SrFCl (space group P4/nmm, #129), in the BaFCl lattice by PBE → lowest optical-branch frequency at the BZ center (negative for an imaginary mode) 47.09 1/cm, mean electronic dielectric constant ε∞ 2.690, n∞ (orientational average) 1.640, birefringence (ne − no) -0.017; vs measured: unstrained SrFCl (tetragonal, P4/nmm): refractive index = 1.651 (at 589 nm, in the basal plane)
ordered Mo0.5W0.5S2 (space group P-6m2, #187), biaxially strained by +0.8% in the (0001) plane by rev-vdW-DF2 → direction-averaged hole mass mh (harmonic mean) 0.694 m_0, total energy per atom referenced to zero strain 1.836 meV/atom, direction-averaged in-plane stress σip (positive for tension) 2.209 GPa
Hf2N2O (space group Cmc2_1, #36) by PBEsol (remark: doubtful) → theoretical lowest direct band-gap energy E_dir 3.415 eV
ordered Al0.5In0.5As (space group P-3m1, #164) by GFN1-xTB (tight binding) → atomic volume 21.4 Å³ per atom
scandium titanium nitride Sc3TiN4 (space group Pm-3m, #221) by SevenNet-0 (machine-learned potential) → atomic volume 11.0 Å³ per atom
wurtzite GaN (space group P6_3mc, #186), biaxially strained by +3% in the (11-20) plane by Tersoff (force field) → total energy per atom referenced to zero strain 22.76 meV/atom, direction-averaged in-plane stress σip (positive for tension) 10.39 GPa
tungsten molybdenum nitride WMo2N3 (space group P-3m1, #164) by PET-OMAD-S (machine-learned potential) → Voigt–Reuss–Hill shear modulus 205.2 GPa, VRH-averaged elastic modulus E 515.7 GPa, single-crystal elastic constant C11 536.8 GPa, single-crystal elastic constant C12 244.3 GPa, single-crystal elastic constant C13 238.0 GPa, single-crystal elastic constant C33 682.3 GPa
Ag2LiSbI6 (space group P4/m, #83) by MS2 (remark: doubtful: it includes the strain energy of another functional's geometry) → formation enthalpy -0.27 eV/atom
indium gallium aluminum phosphide In2GaAlP4 (space group Cm, #8) by HSE06@PBE → theoretical lowest direct band-gap energy E_dir 2.005 eV
TiAl (space group P-6m2) by PBE → D(E) averaged from about 0.2 eV below to about 0.2 eV above EF 1.247 states/eV per atom, mean Fermi velocity ⟨vF⟩ 2.947 10⁵ m/s, max. atomic spin moment ms 0.026 Bohr magnetons
intermetallic WMo2 (space group P-3m1, #164), in the NbMo2 lattice by PBE (remark: doubtful) → mean Fermi velocity ⟨vF⟩ 7.167 10⁵ m/s
GeBi2Sb2I2 (space group R-3m, #166) by rev-vdW-DF2 → direction-averaged hole mass mh (harmonic mean) 0.065 m_0
indium gallium aluminum nitride In2Ga3AlN6 (space group P3m1, #156) by PBEsol → B0 166 GPa
InGaNSb (space group Pmm2) by PW91 → D(E) averaged from about 0.2 eV below to about 0.2 eV above EF 0.289 states/eV per atom, mean Fermi velocity ⟨vF⟩ 7.453 10⁵ m/s
VOF3 (space group P21/c), +0.75% biaxial strain in the (010) plane by PBE+D3(BJ) (remark: doubtful) → direction-averaged hole mass mh (harmonic mean) 6.364 m_0
intermetallic ZrTa2 (space group I4/mmm, #139), +1.5% strain applied along the [001] axis by rSCAN → D(E) averaged from about 0.2 eV below to about 0.2 eV above EF 1.194 states/eV per atom
ScGeSbTe4 (space group F222, #22) by SevenNet-0 (machine-learned potential) → atomic volume 31.1 Å³ per atom
zinc-blende AlP (space group F-43m), +1.2% biaxial strain in the (110) plane by GFN1-xTB (tight binding) → atomic volume 21.9 Å³ per atom
BiIn3O6 (space group R3) by HSE06@PBE → theoretical lowest direct band-gap energy E_dir 3.356 eV
SiPb (space group P6_3/mmc, #194) by PBE → D(E) averaged from about 0.2 eV below to about 0.2 eV above EF 0.590 states/eV per atom, Voigt–Reuss–Hill shear modulus 16.64 GPa, VRH-averaged elastic modulus E 44.92 GPa, single-crystal elastic constant C11 59.70 GPa, single-crystal elastic constant C12 38.97 GPa, single-crystal elastic constant C13 44.45 GPa
BiScSeTe2, sheet by PBE (remark: doubtful: the k-points may have missed a band edge, or a crossing of bands) → ionisation energy 5.35 eV
fcc Ni by PBE → atomic volume 10.9 Å³ per atom; vs measured: volume = 10.94 Å³/atom (diffraction)
ordered W0.5Mo0.5Te2, two-dimensional crystal by PBE → EA 3.67 eV
Sc2GaAlO6 (space group R3) by PBEsol → ρ_calc 4.614 g/cm^3, mean nearest-neighbour (NN) spacing 1.936 angstrom, lattice parameter a 5.115 angstrom, c-axis lattice parameter 13.46 angstrom, average nearest-neighbor distance at the 6-coordinate Sc site 2.113 angstrom
Al6P3As2Sb (space group P3m1, #156) by PET-OMAD-S (machine-learned potential) → single-crystal elastic constant C44 29.26 GPa, polycrystalline Poisson's ratio ν (Hill average) 0.294, Vickers hardness (empirical model) 5.076 GPa, polycrystalline longitudinal elastic wave velocity vl 5.972 km/s, polycrystalline transverse sound velocity 3.224 km/s, Debye temperature derived from elastic moduli 379.4 K
ordered Ga0.75Al0.25P (space group Pmm2, #25), -3% strain along the [001] axis, no transverse cell relaxation by PBE → direction-averaged hole mass mh (harmonic mean) 0.251 m_0, total energy per atom referenced to zero strain 7.805 meV/atom, uniaxial stress (tension positive) -3.865 GPa
HfGeO4 (space group P-4m2, #115), pressurized to 3 GPa by LDA → me* 0.27 m_0
GeSi3 (space group P3m1), +1.2% biaxial strain in the (0001) plane by GFN1-xTB (tight binding) → total energy per atom referenced to zero strain 3.479 meV/atom, direction-averaged in-plane stress σip (positive for tension) 2.007 GPa
Au (space group I4/mmm, #139) by r²SCAN (remark: doubtful: it includes the strain energy of another functional's geometry) → E − E_fcc 12.16 meV/atom
ordered Sn0.5Si0.5C4 (space group P1, #1), ordering with P1 symmetry, 60% of pairs unlike by PET-OMat-S (machine-learned potential) → formation enthalpy 0.77 eV/atom
ordered Ta0.625Nb0.375C (space group R3m, #160), +1.5% strain along the [0001] axis, no transverse cell relaxation by PBE → D(E) averaged from about 0.4 eV below to about 0.4 eV above EF 0.349 states/eV per atom, total energy per atom referenced to zero strain 4.155 meV/atom, uniaxial stress (tension positive) 7.920 GPa
titanium platinum nickel silicide Ti2PtNiSi4 (space group Pm, #6), (001) plane strained biaxially by +1%, remaining dimensions unchanged by LDA → mean nearest-neighbour (NN) spacing 2.389 angstrom, shortest Ni–neighbor distance in the first coordination shell 2.271 angstrom, largest Ni–ligand distance in the first coordination shell 2.378 angstrom